DFT (PBE) run on GaAlO3 (gallium aluminum oxide) (R32, rhombohedral) finished: calculated min. direct gap = 3.898 eV; vs observed: GaAlO3 (alloy, R-3c): band gap = 6.45 eV (film, XPS energy-loss onset)
PW91 run on hexagonal HfB2, +0.8% biaxial strain in the (0001) plane finished: calculated electronic band gap = 0.00 eV; vs observed: unstrained HfB2 (P6/mmm): band gap = 0 eV (a metal, no gap)
HSEsol run on Zr3TiO8 (Amm2) finished: calculated electronic band gap = 4.23 eV
MACE-MPA-0 (machine-learned potential) run on KYCoO3 (potassium yttrium cobalt oxide) (Imm2, orthorhombic) finished: lowest zone-centre optic mode frequency (negative when imaginary) = -198.1 1/cm
PBE+D3(BJ) run on InGaPAs (R3m), on the lattice of InGaPSb finished: polycrystalline shear modulus in the Voigt-Reuss-Hill approximation = 31.84 GPa, aggregate Young's modulus Y (VRH) = 74.22 GPa, elastic stiffness c11 = 82.95 GPa, elastic stiffness c12 = 16.09 GPa, elastic stiffness c13 = 10.74 GPa, elastic stiffness c33 = 91.88 GPa
PBE+U run on HgMn5O8 (mercury manganese oxide) (F-43m, cubic) finished: E_f = -1.76 eV per atom
PET-OMat-S (machine-learned potential) run on alpha-Si3N4 (P31c, trigonal), +3% biaxial strain in the (11-20) plane finished: atomic volume = 11.1 Å3/atom; vs observed: unstrained Si3N4 (P31c): volume = 10.49 Å³/atom (diffraction)
r2SCAN meta-GGA run on ordered CdS0.5Se0.5 (R3m, rhombohedral) finished: atomic volume = 27.0 Å3/atom
DFT (PBEsol) run on orthorhombic ZnSiN2 (Pna21) finished: orientationally averaged effective hole mass (harmonic average) = 1.186 m0
DFT (PBEsol) run on Sc2In3GaN6 (scandium indium gallium nitride) (Cm, monoclinic), +2.4% biaxial strain in the (001) plane finished: atomic volume = 12.0 Å3/atom
HSE03 run on ZrSeTe, isolated sheet finished: calculated electronic band gap = 0.00 eV
MACE-MPA-0 (machine-learned potential) run on intermetallic Ni3Zn (Pm-3m, cubic) finished: polycrystalline shear modulus in the Voigt-Reuss-Hill approximation = 67.46 GPa, aggregate Young's modulus Y (VRH) = 177.7 GPa, elastic stiffness c11 = 205.9 GPa, elastic stiffness c12 = 139.6 GPa, elastic stiffness c44 = 108.1 GPa, ν_VRH = 0.317